Computed values

With GFN1-xTB (tight binding), we obtain for CuPt-ordered GaAlAs2 (R3m) (-1.5% uniaxial strain along [0001]) a mean atomic volume of 22.7 Å³ per atom. Calculations on rutile (O2Ti) (+1% biaxial strain in the (001) plane) with AM05 yield a mean atomic volume of 10.6 Å³ per atom. As measured, unstrained O2Ti (P42/mnm) has a volume of 10.41 Å³/atom (diffraction). Calculations on Ti2Nb3C2N3 (Amm2) with SevenNet-0 (machine-learned potential) yield a mean atomic volume of 10.9 Å³ per atom. With DFT (LDA), we obtain for MnPS3 (C2/m) (+1% biaxial strain in the (001) plane) a mean atomic volume of 18.8 Å³ per atom. With DFT (r2SCAN), we obtain for N5NbTi3Zr (I4mm) (-1.2% biaxial strain in the (001) plane) a mean atomic volume of 10.2 Å³ per atom. Calculations on CaZn2 (P6/mmm) (-2% biaxial strain in the (0001) plane) with DFT-PBE yield a mean atomic volume of 21.9 Å³ per atom. Calculations on PbSnAs2 (R3m) with PBE+D3(BJ) yield a mean atomic volume of 33.7 Å³ per atom. With DFT-PBE, we obtain for ordered AlTe0.5Se0.5 (Fmmm) a mean atomic volume of 26.2 Å³ per atom.